DFT results

Formula & Symmetry & Case & Functional & Remark & Result & measured \\
\hline
In$_2$YN$_3$ & P$\bar{3}$m1, #164 & - & r2SCAN+rVV10 & - & volume per atom 13 Å³ per atom & - \\
Ga$_2$InB$_2$N$_5$ & I$\bar{4}$m2, #119 & - & PET-MAD-S 1.6 (machine-learned potential) & - & E$_{form}$ -0.4 eV/atom & - \\
CuKCl$_2$ & P4/mmm, #123 & - & SevenNet-l3i5 (machine-learned potential) & - & c$_{44}$ 8.75 GPa; ν$_{VRH}$ 0.305; polycrystalline longitudinal elastic wave velocity v$_l$ 3.815 km s⁻¹; shear sound speed (polycrystalline) 2.020 km s⁻¹; Debye temperature derived from elastic moduli 232.5 K & - \\
SnSi$_2$O$_6$ & C2, #5 & uniaxial strain ε = -1% along [100] & rigid-ion Morse (force field) & - & volume per atom 15 Å³ per atom & - \\
SnHgK$_2$I$_6$ & P4/mmm, #123 & - & MACE-MPA-0 (machine-learned potential) & - & wavenumber of the lowest-lying optical phonon at the Brillouin zone centre (negative if imaginary) -39.45 1/cm & - \\
GeSb$_2$STe$_3$ & - & 2D form, ε = +1.6% along the shortest lattice translation, zero transverse strain & HSE06 & - & computed minimum vertical band gap 0.662 eV & - \\
ZnBe$_3$O$_4$ & I$\bar{4}$2m, #121 & (001) plane strained biaxially by +1% & PBEsol & - & volume per atom 8 Å³ per atom & - \\
NaMn2InSe4 & I-42m & - & PBE & - & computed minimum vertical band gap 1.496 eV & - \\
Cd2TeS & P-4m2 & - & BLYP & - & computed minimum vertical band gap 0.276 eV & - \\
Ga$_2$InP$_3$ & P3m1, #156 & +1.5% (0001) biaxial strain, out-of-plane dimension fixed & PET-OMAD-S (machine-learned potential) & - & E$_{strain}$ 5.177 meV atom⁻¹; mean in-plane stress (negative in compression) 2.465 GPa & - \\
ScBa2TaO6 & Pmmm & on the lattice of ScPb2TaO6 & PBEsol & - & mean nearest-neighbor separation 2.166 Å; average first-shell bond length around the Ba site 2.881 Å & - \\
MgNaAs & P4/nmm, #129 & - & PET-OMat-S (machine-learned potential) & - & volume per atom 23 Å³ per atom & volume 23.26 Å³/atom (diffraction) \\
AgW$_3$ & P2/m, #10 & (001) plane strained biaxially by +0.5% & PBE & - & volume per atom 17 Å³ per atom & - \\
PtSn$_2$S$_6$ & P$\bar{3}$m1, #164 & - & PBE+D3(BJ) & - & hole eff. mass (directional harmonic avg.) 1.512 m0 & - \\
sinoite (disilicon dinitride oxide) & - & uniaxial strain ε = -1.2% along [100] & LDA & - & volume per atom 12 Å³ per atom & unstrained Si2N2O (Cmc21): volume 11.82 Å³/atom (diffraction) \\
SnZnAc$_2$ & Fm$\bar{3}$m, #225 & (001) plane strained biaxially by -1% & r2SCAN & - & average DOS within approximately ±0.2 eV of the Fermi level 0.782 states/eV per atom; mean Fermi speed 3.949 10⁵ m/s; E$_{strain}$ 0.972 meV atom⁻¹; mean in-plane stress (negative in compression) -0.469 GPa & - \\
Sn$_2$Co$_3$PtSi$_2$ & Pm, #6 & - & PET-OMat-S (machine-learned potential) & - & wavenumber of the lowest-lying optical phonon at the Brillouin zone centre (negative if imaginary) 72.34 1/cm & - \\
AlScCu$_2$O$_4$ & P$\bar{3}$m1, #164 & - & AM05 & - & m$_e$* 0.60 m0 & - \\
gray elemental selenium & - & - & MACE-MPA-0 (machine-learned potential) & - & bulk modulus B 13 GPa & bulk modulus 9.1 GPa (hexagonal, 298 K) \\
Ca2Ag3Ga3 & Pm & - & PBE & - & volume per atom 21 Å³ per atom & - \\
CoMn$_2$O$_3$ & Immm, #71 & (001) plane strained biaxially by -1.6% & PBEsol & - & magnetic moment 1.9 Bohr magnetons per atom & - \\
manganese thiophosphate & C2/m, #12 & under uniaxial strain of +2.25% in the [010] direction, other dimensions fixed & PBE0 & doubtful: the result may have an error that comes from the set-up or the analysis & maximum local spin moment 4.437 Bohr magnetons & unstrained MnPS3 (monoclinic layered, antiferromagnetic, C2/m): ordered moment 4.43 μB (for Mn, neutron powder diffraction) \\
TaTlCa$_2$O$_6$ & P4/mmm, #123 & - & rev-vdW-DF2 & - & computed bandgap 0.0 eV & - \\
Ca2Ti4V2O13 & C2/m & - & PBE+U & - & a-axis lattice constant 15.02 Å; b lattice parameter 3.761 Å; unit cell dimension c 9.415 Å; interaxial angle β in the conventional cell 98.90 degrees & - \\
InScN$_2$ & P4/mmm, #123 & uniaxial strain ε = +1% along [001] & r2SCAN & - & E$_{strain}$ 0.809 meV atom⁻¹; uniaxial normal stress (compression negative) 2.321 GPa & - \\
YSc$_2$N$_3$ & Immm, #71 & - & HSE06 & - & computed bandgap 1.0 eV & - \\
VCu$_3$Se$_2$S$_2$ & Cmm2, #35 & (010) plane strained biaxially by -1.2% & PET-OMAD-S+D3(BJ) (machine-learned potential) & - & volume per atom 18 Å³ per atom & - \\
CuSO4 & Pmn21 & - & PBE & - & volume per atom 13 Å³ per atom & CuSO4 (Pnma): volume 11.27 Å³/atom (100 K, diffraction) \\
ZnFeCdF$_6$ & Cc, #9 & - & PBE+U & - & magnetic moment 0.4 Bohr magnetons per atom & - \\
LuScTa2O8 & Cm & -1% uniaxial strain along [100] & PBE & - & volume per atom 15 Å³ per atom & - \\
InCuGeSe$_4$ & I$\bar{4}$, #82 & (001) plane strained biaxially by +2% & AM05 & - & volume per atom 26 Å³ per atom & - \\
manganese monotelluride & P6$_3$/mmc, #194 & - & HSEsol & - & maximum local spin moment 4.292 Bohr magnetons & ordered moment 5 μB (NiAs type, for Mn) \\